| Formula | Space group | System | observed | Method | Result |
|---|---|---|---|---|---|
| TlBa₂Sr₂V₃O₁₂ | I4₁/acd | temperature: 300 | - | DFT (PBEsol) | c-axis lattice thermal conductivity at 300 K (BTE, PBEsol) 0.82 W/(m·K) |
| ordered CdIn₃SnAs₀.₅P₄.₅ | P2 | - | - | r²SCAN+rVV10, from the elastic constants | vL (polycrystal) 4.78 km s⁻¹; shear-wave speed in the polycrystal 2.57 km s⁻¹; elastic Debye temperature 287 K |
| SiOSe | I212121 | - | - | DD-RSH-CAM with spin-orbit coupling | calculated energy gap 4.74 eV |
| (21̄1̄3) Hf₂Te₃ surface | R3̄ | - | - | r²SCAN+rVV10 | γ_surf 0.78 J/m² |
| MgTiTeO₆ | P312 | - | - | r²SCAN+U | density ρ 5.30 g cm⁻³; energy above the convex hull of competing phases 91 meV/atom |
| Li2BeSnTe4 | Pc | (010) surface | - | r²SCAN+rVV10 | E_vac − E_VBM 5.80 eV |
| copper monoxide | Pbcm | - | CuO (C2/c): electronic permittivity = 6.45 (polycrystal, ellipsometry) | r²SCAN+U with independent particles and r²SCAN+U's gap | variation of the optical absorption onset with polarisation 0.06 eV; ε∞ (IPA) 7.27; optical absorption coefficient α at 589 nm 10.58 per μm; theoretical maximum solar cell efficiency for a film 30 nm thick 14.0 % |
| MgCdZnAsP | P3m1 | - | - | r²SCAN+rVV10 | formation energy from the elements -0.37 eV/atom |
| ZnBeO₂ | I4̄2d | temperature: 300 | - | hybrid DFT (HSE06) | lattice thermal conductivity along the c axis at 300 K (BTE, HSE06) 23.79 W/(m·K) |
| In₂BiP | I4̄2d | - | - | r²SCAN+rVV10 | density ρ 6.29 g cm⁻³; energy above the convex hull of competing phases 37 meV/atom; cohesion energy 3.00 eV/atom; DOS at EF 0.00 per eV per atom |
| AgCu2TaTe4 | P-42m | - | - | DFT (r2SCAN) | G 17 GPa; Young's modulus of elasticity 43 GPa |
| WFe₂B₂ | Cmmm | - | - | DFT (r2SCAN) | density ρ 10.97 g cm⁻³; energy above the convex hull of competing phases 167 meV/atom; cohesion energy 6.09 eV/atom; DOS at EF 0.41 per eV per atom |
| Ni₂PtGeO₆ | R3 | - | - | r²SCAN+U | average volume per atom 9.9 Å³/atom |
| magnesium cobaltite | Fd3̄m | - | - | r²SCAN+U | calculated energy gap 2.83 eV |
| chalcopyrite CuBSe₂ | I4̄2d | temperature: 900, bands: hse06, carriers: electrons, doping: 19 | - | strained cells' stresses (r²SCAN) | longitudinal elastic modulus (AMSET input) 170 GPa |
| wurtzite MgS | P63mc | - | - | r²SCAN+rVV10 with the gap of HSE06, with independent particles | largest principal static electronic refractive index n(0) 1.98; single-oscillator energy E0 7.9 eV |